Computed values

When AgGaCr4Se8 (silver gallium chromium selenide) (No. 216) is calculated with r²SCAN, the bandgap pressure coefficient αP is -14.9 meV/GPa, the calculated hydrostatic deformation potential of the gap (dE_g/dlnV) is 1.11 eV, the calculated dE_g^dir/d ln V is 1.11 eV, the d ln μ/d ln V of the magnetic moment μ is 0.48 and the K is 74.4 GPa.
When Tl2CeI6 (thallium cerium iodide) (No. 148) is calculated with r2SCAN+rVV10, the bandgap pressure coefficient αP is -27.0 meV/GPa, the calculated hydrostatic deformation potential of the gap (dE_g/dlnV) is 0.33 eV, the calculated dE_g^dir/d ln V is 0.31 eV and the K is 12.3 GPa.
When PbHg2S2I2 (P4/mbm) is calculated with r2SCAN+rVV10, the bandgap pressure coefficient αP is -147 meV/GPa, the calculated hydrostatic deformation potential of the gap (dE_g/dlnV) is 4.89 eV, the calculated dE_g^dir/d ln V is 3.60 eV and the K is 33.3 GPa.
When Ag2CdGeS4 (No. 121) is calculated with r²SCAN, the bandgap pressure coefficient αP is 34.5 meV/GPa, the calculated hydrostatic deformation potential of the gap (dE_g/dlnV) is -2.13 eV, the calculated dE_g^dir/d ln V is -2.13 eV and the K is 61.6 GPa.
We ran r2SCAN+rVV10 on PtS2O6F2 (P-3) and found that its bandgap pressure coefficient αP is -19.1 meV/GPa, its calculated hydrostatic deformation potential of the gap (dE_g/dlnV) is 0.45 eV, its calculated dE_g^dir/d ln V is -0.54 eV, its d ln μ/d ln V of the magnetic moment μ is 0.00 and its K is 23.4 GPa.
We ran r2SCAN+rVV10 on C2N2NiS2 (No. 12) and found that its bandgap pressure coefficient αP is -27.0 meV/GPa, its calculated hydrostatic deformation potential of the gap (dE_g/dlnV) is 0.63 eV, its calculated dE_g^dir/d ln V is 0.44 eV, its d ln μ/d ln V of the magnetic moment μ is 0.04 and its K is 23.5 GPa. In experiments on C2N2NiS2 (C2/m), the bulk modulus is 15.6 GPa (295 K, neutron powder diffraction to 6.7 kbar).
We ran r²SCAN on Mg3NP (No. 62) and found that its bandgap pressure coefficient αP is -2.8 meV/GPa, its calculated hydrostatic deformation potential of the gap (dE_g/dlnV) is 0.27 eV, its calculated dE_g^dir/d ln V is 0.27 eV and its K is 95.8 GPa.
When Ruddlesden-Popper Ca2MnO4 (No. 142) is calculated with r2SCAN+U, the bandgap pressure coefficient αP is 31.7 meV/GPa, the calculated hydrostatic deformation potential of the gap (dE_g/dlnV) is -4.96 eV, the calculated dE_g^dir/d ln V is -4.97 eV, the d ln μ/d ln V of the magnetic moment μ is 0.44 and the K is 156 GPa.